DFT results

HfSSe (space group P-3m1) was studied in r2SCAN+rVV10, where its theoretical minimum direct band gap equals 1.354 eV. ordered PbS0.5Se0.5 (space group R-3m) was studied in GW (G0W0 from PBE), where its theoretical minimum direct band gap equals 0.826 eV. Measurements on PbS0.5Se0.5 (alloy, Fm-3m) find a band gap of 0.33 eV (300 K). Within HSE06@PBE, KSn2Br5 (space group I4/mcm) (fixed KSn2I5 cell) is found to have a theoretical minimum direct band gap of 3.425 eV. Within LDA, BaCdSbF (space group P4/nmm) is found to have a theoretical minimum direct band gap of 0.173 eV. CO2 (space group P42/mnm) was studied in HSE03, where its theoretical minimum direct band gap equals 2.165 eV. LiSbTe2 (space group R-3m) was studied in GGA-PBEsol, where its theoretical minimum direct band gap equals 0.719 eV. Within PBE0@PBE, HfSnO4 (space group Cmmm) (+2.4% biaxial strain in (001), no Poisson relaxation) is found to have a theoretical minimum direct band gap of 4.543 eV. Within PBE+D2, ordered MoSe1.5Te0.5 (space group P3m1) ((0001) in-plane biaxial strain of +1.2%) is found to have a theoretical minimum direct band gap of 0.984 eV. Experimentally, MoSe1.5Te0.5 (alloy, P63/mmc) has an optical gap of 1.42 eV (1 layer, photoluminescence peak). Within revPBE, Cd5SeTe4 (space group R3m) (+1.6% biaxial strain in the (0001) plane) is found to have a theoretical minimum direct band gap of 0.575 eV. When unstrained Cd5SeTe4 (alloy, F-43m) is measured, the band gap is 1.43 eV (photoluminescence). Within WC, Tl2MgZnH6 (space group Fm-3m) (+2.4% biaxial strain in the (110) plane) is found to have a theoretical minimum direct band gap of 0.690 eV. Within GW (G0W0 from PBEsol), ordered Al0.5In0.5N (space group R-3m) (fixed ScInN2 cell) is found to have a theoretical minimum direct band gap of 1.736 eV. When Al0.5In0.5N (alloy, wurtzite, P63mc) is measured, the optical gap is 2.56 eV (film, sputtered on sapphire, degenerate n-type 10^20-10^21 cm-3, Burstein-Moss shifted). Within HSE, InGaPAs (space group P3m1) (-2.4% biaxial strain in the (0001) plane) is found to have a theoretical minimum direct band gap of 0.743 eV.